| compound | symmetry | system | theory | remark | result | lab value |
|---|---|---|---|---|---|---|
| rhombohedral LiGaGeO₄ | R3, #146 | H interstitial | r2SCAN, against HSE06's band edges | - | defect's donor level, below the conduction-band bottom 0.89 eV; defect's acceptor level, above the valence-band top 4.36 eV; defect's deepest level, from the nearer band edge 0.89 eV; formation energy of interstitial H⁺ at the valence-band top, from H2 gas -2.36 eV | - |
| monoclinic KBC₆H₂ | C2/m, #12 | - | DFT (r2SCAN) | - | density 1.46 g/cm³; energy above competing phases 106 meV/atom; cohesive energy 5.83 eV/atom | - |
| monoclinic Ag₂HgSnTeS₃ | Cm, #8 | (010) surface plane | RPBE | relaxed again to a volume 11% larger than its try's | adsorption energy of H by RPBE 0.20 eV | - |
| monoclinic Ag₁₄As | C2/m, #12 | - | DFT (r2SCAN) | - | formation energy 0.03 eV/atom | - |
| hexagonal TiMoGe₄ | P6₂22, #180 | - | DFT (r2SCAN) | - | density 7.83 g/cm³; energy above competing phases 55 meV/atom; cohesive energy 4.54 eV/atom; states at Fermi level 0.46 per eV per atom | - |
| triclinic BiSeO₄ | P1̄, #2 | - | HSE06+D3 | - | volume 14.9 Å³/atom | - |
| rock-salt CdS | - | - | DFT-PBEsol | - | volume 19.6 Å³/atom | CdS (F-43m): volume 24.81 Å³/atom (diffraction) |
| monoclinic LiCe₂Os₃ | C2/m, #12 | - | DFT (r2SCAN) | - | shear modulus 26 GPa; Young's modulus 73 GPa | - |
| LiLaSi | P4/nmm | (001) surface, slab: large | RPBE | - | adsorption energy of H by RPBE 0.09 eV; adsorption energy of CO by RPBE -0.73 eV; adsorption energy of H less that of CO by RPBE 0.82 eV | - |
| triclinic Hf₉Ta₇N₂₄ | P1̄, #2 | - | DFT (r2SCAN) | - | volume 12.2 Å³/atom | - |
| triclinic LiMn₂(PO₄)₂·2H₂O | P1, #1 | neutral vacancy on the O sublattice, O-rich conditions | r2SCAN+U | - | formation energy 3.03 eV | - |
| orthorhombic In₃GaO₆ | Pna2₁, #33 | - | the study of doping limits (r2SCAN, against HSE06's band edges) | - | p-type doping limit above the valence-band top 1.26 eV; n-type doping limit below the conduction-band bottom -1.69 eV | - |